First-principles data

Q: What does MACE-MPA-0 (machine-learned potential) give for AlCu (P-6m2) (+2% uniaxial strain along [1-100])?
A: The strain energy Es is 1.961 meV atom⁻¹ and the tension-positive uniaxial stress is 2.298 GPa.

Task: estimate the rSCAN result for tetragonal molybdenum disilicide (+0.8% strain applied along the [110] axis).
Answer: electronic DOS in a window of about ±0.2 eV centered on the Fermi energy 0.071 states/eV per atom

Q: What does DFT-PBE give for a sheet of CdZnCl4 (on the lattice of MgZnCl4)?
A: The VBM depth below vacuum is 7.85 eV.

Q: What does DFT-r2SCAN give for Ag (Fm-3m)?
A: The electronic DOS in a window of about ±0.2 eV centered on the Fermi energy is 0.258 states/eV per atom, the ⟨vF⟩ is 14.68 10⁵ m/s, the Voigt–Reuss–Hill shear modulus is 30.89 GPa, the Hill-averaged Young's modulus is 84.37 GPa, the C11 is 126.5 GPa and the C12 is 93.54 GPa.
In the lab, it shows a shear modulus of 28 GPa (approximate), a Young's modulus of 79 GPa (fcc), a C11 of 124 GPa (single crystal, 300 K) and a C12 of 89.7 GPa (fcc, single crystal, 298 K).

Task: estimate the SCAN result for orthorhombic LiHfZr2 (No. 25).
Answer: electronic DOS in a window of about ±0.2 eV centered on the Fermi energy 1.159 states/eV per atom and ⟨vF⟩ 2.536 10⁵ m/s

Q: What does GLLB-SC give for monoclinic PbHg3Se2Te2 (No. 8)?
A: The CBM effective mass is 0.16 mₑ.

Q: What does DFT-PBE give for Hf3Fe2Ge3 (Cmcm)?
A: The formation enthalpy is -0.55 eV/atom.

Q: What does PBE0@PBE give for tetragonal Sn5MgO6 (No. 99) (+0.8% (001) biaxial strain)?
A: The calculated bandgap is 1.67 eV.

Task: estimate the DFT-r2SCAN result for chalcopyrite AgInS2 (I-42d).
Answer: V/N 24.6 A^3/atom
When it is measured, the volume is 24.16 Å³/atom (diffraction).

Task: estimate the DFT (LDA) result for rhombohedral Sc5In2N7 (No. 166) (remark: doubtful: the gap is so narrow that the bands may be inverted).
Answer: harmonic average of the effective mass of holes over crystal directions 0.430 mₑ

Task: estimate the PBE0@PBE result for monoclinic SnGeSiO6 (No. 3).
Answer: calculated Eg (direct) 5.321 eV

Q: What does rSCAN give for trigonal Cd3S2Te (No. 156)?
A: The calculated Eg (direct) is 0.334 eV.

Q: What does DFT-PBEsol give for orthorhombic calcium iodide (CaI2) (No. 58)?
A: The distance from iodine to the furthest atom in its first coordination sphere is 3.125 Å.

Q: What does PBE0 give for trigonal YInGa2O6 (No. 164)?
A: The calculated Eg (direct) is 4.567 eV.

Q: What does DFT-PBEsol give for a sheet of TiSnSSe3?
A: The electronic DOS in a window of about ±0.2 eV centered on the Fermi energy is 0.198 states/eV per atom.

Task: estimate the PET-OMat-S (machine-learned potential) result for monoclinic Sn2Ge3Si3 (No. 8) (remark: without LO-TO splitting).
Answer: maximum zone-center phonon frequency (no LO-TO splitting) 401 cm^-1